{"compound": "ilmenite-type NiTiO3", "system": "+4.5% strain applied along the [1-100] axis", "measured": "unstrained NiTiO3 (R-3): density 5.097 g/cm³; unstrained NiTiO3 (ilmenite, R-3): a = 5.031, c = 13.788 Å (298 K)", "method": "HSE", "remark": "not the ground state", "c [Å]": 13.65, "density ρ [g/cm³]": 5.034, "average nearest-neighbour interatomic distance [Å]": 1.896, "shortest Ni–X distance (X in the first shell) [Å]": 2.032, "longest Ni–neighbour distance in the first coordination sphere [Å]": 2.162, "average lateral strain [%]": -1.411}
{"compound": "rhombohedral Sr2NF", "space_group": "#166", "method": "GGA-PBEsol", "calculated Eg^dir [eV]": 1.702}
{"compound": "rhombohedral LiCeS2", "space_group": "#166", "method": "GGA-PBEsol", "a [Å]": 3.996, "c [Å]": 18.16, "density ρ [g/cm³]": 4.189, "average nearest-neighbour interatomic distance [Å]": 2.744, "average distance d_avg from Li to the 6 nearest atoms [Å]": 2.730}
{"compound": "tetragonal CuAsN2", "space_group": "#122", "system": "in the CuPN2 lattice", "method": "evGW@r2SCAN", "calculated Eg^dir [eV]": 2.213}
{"compound": "trigonal SiGe4C", "space_group": "#156", "system": "+0.75% strain applied along the [1-100] axis", "method": "r²SCAN", "average lateral strain [%]": -0.167}
{"compound": "trigonal Mg2Al2S2Se3", "space_group": "#164", "system": "-4.5% strain applied along the [1-100] axis", "method": "PBEsol+D4+SOC", "V/N [Å3/atom]": 21}
{"compound": "trigonal Hf2PtTe6", "space_group": "#164", "method": "optB88-vdW", "V/N [Å3/atom]": 31}
{"compound": "monoclinic Al2B4As3PSb2", "space_group": "#8", "method": "r²SCAN", "V/N [Å3/atom]": 18}
{"compound": "trigonal TiAg", "space_group": "#164", "system": "4/4 SL", "measured": "TiAg (P4/mmm): volume 17.17 Å³/atom (diffraction)", "method": "GGA-PBEsol", "V/N [Å3/atom]": 17}
{"compound": "trigonal Pb4Cu2SeTe5", "space_group": "#156", "method": "PET-OMat-S (machine-learned potential)", "wavenumber of the lowest-lying optical phonon at the Brillouin zone centre (negative if imaginary) [cm⁻¹]": -41.21}
{"compound": "Ga4AsSb3", "space_group": "I-42m", "method": "SevenNet-0 (machine-learned potential)", "remark": "without LO-TO splitting", "highest optical phonon frequency at Γ [cm⁻¹]": 188}
{"compound": "orthorhombic Hf2MoN", "space_group": "#71", "method": "r2SCAN+SOC", "DOS within ~0.2 eV of EF [states/eV per atom]": 0.628, "average Fermi velocity [10⁵ m/s]": 2.929}
{"compound": "MgSnN2", "space_group": "Cm", "system": "on the lattice of MgGeN2", "measured": "unstrained MgSnN2 (alloy, Fm-3m): band gap 2.3 eV", "method": "GGA-PBEsol", "calculated bandgap energy [eV]": 1.0}
{"compound": "cubic WRhNi4", "space_group": "#216", "method": "GGA-PBEsol", "V/N [Å3/atom]": 12}
{"compound": "Mn2FeZn", "space_group": "P4/mmm", "method": "r²SCAN", "remark": "doubtful: it relaxed to a cell whose proportions differ from the given one's by over 8%; without LO-TO splitting", "highest optical phonon frequency at Γ [cm⁻¹]": 256}
{"compound": "monoclinic Sr6AsN", "space_group": "#12", "system": "-2% strain applied along the [100] axis", "method": "GGA-PBEsol", "remark": "without LO-TO splitting", "highest optical phonon frequency at Γ [cm⁻¹]": 279}
{"compound": "orthorhombic La2Mn2O3Te2", "space_group": "#71", "method": "r²SCAN", "maximum site-projected spin moment [μB]": 4.109}
{"compound": "W3GeO8", "space_group": "Immm", "method": "GGA-PBEsol", "V/N [Å3/atom]": 11}
{"compound": "monoclinic Sr2NiI6", "space_group": "#12", "method": "DFT-LDA", "magnetization M [μB/atom]": 0.2}
{"compound": "cubic Na2Rh", "space_group": "#225", "system": "at 1 GPa", "method": "SCAN", "magnetization M [μB/atom]": 0.3}
{"compound": "tetragonal K2SCl4IBr", "space_group": "#79", "method": "PBEsol+D3", "remark": "doubtful", "calculated Eg^dir [eV]": 1.395}
{"compound": "In5AlP4As2", "space_group": "P3m1", "method": "PET-MAD-S 1.6 (machine-learned potential)", "remark": "without LO-TO splitting", "highest optical phonon frequency at Γ [cm⁻¹]": 424}
{"compound": "monoclinic Cd3Sn3Se2Te4", "space_group": "#12", "method": "HSE", "V/N [Å3/atom]": 29}
{"compound": "tetragonal CaYS2", "space_group": "#123", "method": "HSE", "remark": "doubtful: it includes the strain energy of another functional's geometry", "heat of formation [eV atom⁻¹]": -2.2}
{"compound": "monoclinic Ba3In2As3P", "space_group": "#5", "method": "GGA-PBEsol", "bulk modulus B0 [GPa]": 41}
{"compound": "tetragonal Ag2HgGeTe4", "space_group": "#121", "method": "PET-OMat-S (machine-learned potential)", "heat of formation [eV atom⁻¹]": -0.1}
{"compound": "S", "space_group": "P3221", "method": "DSH", "remark": "doubtful: the cells may differ in a second way, such as a distortion that only some of them made, so their differences needn't come from the stated change", "calculated Eg^dir [eV]": 4.347}
{"compound": "tetragonal Ca2La4Mn2ON", "space_group": "#139", "method": "PET-OMat-S (machine-learned potential)", "wavenumber of the lowest-lying optical phonon at the Brillouin zone centre (negative if imaginary) [cm⁻¹]": 24.76}
{"compound": "MoPt2-type VNi2", "method": "vdW-DF3-opt1", "DOS within ~0.2 eV of EF [states/eV per atom]": 0.847, "average Fermi velocity [10⁵ m/s]": 3.562}
{"compound": "orthorhombic RbO", "space_group": "#71", "method": "DFT-LDA", "conduction-band effective mass [m_0]": 0.63}
{"compound": "tetragonal ordered CdS0.5Se0.5", "space_group": "#115", "system": "+1.5% equibiaxial strain in (110)", "method": "evGW@r2SCAN", "calculated Eg^dir [eV]": 1.757}
{"compound": "Ta2NbAsP2", "space_group": "Amm2", "method": "HSE12s", "calculated bandgap energy [eV]": 0.0}